First-principles data

| compound | symmetry | case | method | remark | result | expt. |
|---|---|---|---|---|---|---|
| ScTeBr | C2/m, monoclinic | - | rVV10 | without LO-TO splitting | ω_max(Γ) 275 cm^-1 | - |
| ordered Ge₀.₅SiSn₀.₅PbC₂ | P1, triclinic | uniaxial [001] strain of +1%, laterally clamped | OFR2 | - | strain energy E_s 1.061 meV/atom; uniaxial stress (+ tensile, − compressive) 2.414 GPa | - |
| Al₃AsSb₂ | P6₃mc, hexagonal | - | HSE06 | - | E_form -0.36 eV atom⁻¹ | - |
| Al₂AuPt₃Y₂ | P3m1, trigonal | fixed Y₂Pt₃NiAl₂ cell | r2SCAN | - | e-ph resistivity at 300 K (I ∥ ab) 15.04 μΩ-cm; c-axis ρ_e-ph at 300 K 40.63 μΩ-cm; λ_e-ph 0.359; average distance an electron travels between collisions at 300 K 8.105 nm | - |
| Hg2CdZnO4 | I-42m | - | PBEsol | - | calculated bandgap 0.00 eV | - |
| In₂CdTe₂Se₂ | C2, monoclinic | - | r2SCAN | - | calculated bandgap 1.20 eV | - |
| InSc₂YN₄ | R3m, rhombohedral | - | HSE06 | - | calculated bandgap 1.76 eV | - |
| MoTiN₂ | P312, trigonal | - | PBEsol | - | lowest Γ-point phonon frequency excluding acoustic modes (imaginary reported as negative) 153.1 cm^-1; e-ph resistivity at 300 K (I ∥ ab) 37.29 μΩ-cm; c-axis ρ_e-ph at 300 K 72.00 μΩ-cm; λ_e-ph 0.391; average distance an electron travels between collisions at 300 K 5.103 nm | - |
| TaTi₇C₄ | R3m, rhombohedral | - | HSE06 | - | lowest Γ-point phonon frequency excluding acoustic modes (imaginary reported as negative) 165.9 cm^-1 | - |
| O3-CoNaO₂ | R3̄m, rhombohedral | - | LDA | - | calculated direct band gap 0.916 eV | - |
| BiCa₂NaO | P4/mmm, tetragonal | - | PET-OMAD-S+D3(BJ) (machine-learned potential) | - | V/N 20.3 Å³/atom | - |
| In₂Te₅(I) | Cc, monoclinic | - | rVV10 | doubtful | harmonic mean of the directional hole effective masses 0.935 m0 | - |
| ordered HgSe₀.₂₅Te₀.₇₅ | Pm, monoclinic | - | PET-OMat-S (machine-learned potential) | - | bulk modulus B 35 GPa | - |
| Cu3Sb | I4/mmm | on the lattice of Ni3Sb | PBEsol | - | D(E) averaged from about 0.2 eV below to about 0.2 eV above E_F 0.347 states/eV per atom; average Fermi velocity 8.503 10⁵ m/s; direction-averaged Drude plasma frequency 8.126 eV; ω_p (basal plane) 8.135 eV; c-axis Drude plasma frequency 8.106 eV; ρ_0λ averaged over transport directions 7.323 10⁻¹⁶ Ω m² | - |
| ZnSn₄Te₅ | I4, tetragonal | - | MVS | - | D(E) averaged from about 0.2 eV below to about 0.2 eV above E_F 0.100 states/eV per atom | - |
| ordered MnGeS₀.₅Te₁.₅ | R3m, rhombohedral | - | N12 | not the ground state | E_form 0.05 eV atom⁻¹ | - |
| Pb₃SrTe₄ | Cmmm, orthorhombic | - | RS-DDH | - | calculated bandgap 1.33 eV | - |
| MoTi₂Ge₂ | C2/m, monoclinic | - | PBEsol | without LO-TO splitting | ω_max(Γ) 299 cm^-1 | - |
| Sc₂Sr₂Si₂O | I4/mmm, tetragonal | - | SevenNet-l3i5 (machine-learned potential) | - | bulk modulus B 56 GPa | - |
| ordered Ta₄Al₀.₅Ga₀.₅Ge | P422, tetragonal | +1.2% (001) biaxial strain | r2SCAN+SOC | doubtful | strain energy E_s 5.808 meV/atom | - |
| TlTeS | P1, triclinic | - | PBEsol | - | E_form -0.15 eV atom⁻¹ | - |
| CsK₂SbO₄ | I4̄, tetragonal | - | PBEsol | - | V/N 22.2 Å³/atom | - |
| InS | Pnnm, orthorhombic | -2.4% (100) biaxial strain | HSE06 | doubtful: the result may owe much to the strain of another method's geometry | calculated direct band gap 2.754 eV | unstrained InS (orthorhombic, Pnnm): smallest direct gap = 2.58 eV (single crystal, 10 K, optical absorption) |
| LuYSbTe | C2/m, monoclinic | - | GAM | - | V/N 30.0 Å³/atom | - |
| NiAuSb | F4̄3m, cubic | - | HSE06 | - | V/N 18.1 Å³/atom | - |
| L10 PdMn | - | +3% uniaxial strain parallel to [001] | HSE06 | - | total magnetic moment per atom 0.00 Bohr magnetons per atom | - |
| ordered Sc₀.₅In₀.₂₅Ga₀.₂₅N | Cmmm, orthorhombic | - | PBEsol | without LO-TO splitting | ω_max(Γ) 627 cm^-1 | - |
| La2Pt2Hg | Immm | - | PBEsol | - | lowest Γ-point phonon frequency excluding acoustic modes (imaginary reported as negative) 55.71 cm^-1 | - |
| AlRuTa₂ | Immm, orthorhombic | fixed Mo₂RuAl cell | MS0 | - | D(E) averaged from about 0.2 eV below to about 0.2 eV above E_F 0.598 states/eV per atom; average Fermi velocity 4.350 10⁵ m/s | - |
| Zr6PtIn | Pm-3 | - | PBEsol | - | lowest Γ-point phonon frequency excluding acoustic modes (imaginary reported as negative) 88.83 cm^-1; λ_e-ph 1.080; average distance an electron travels between collisions at 300 K 2.022 nm | - |
| CdSrSbH | P3m1, trigonal | - | LDA | - | E_form -0.62 eV atom⁻¹ | - |
| ZnMg₃Cd₂Te₆ | P1, triclinic | - | r2SCAN | - | effective mass of electrons 0.16 m0 | - |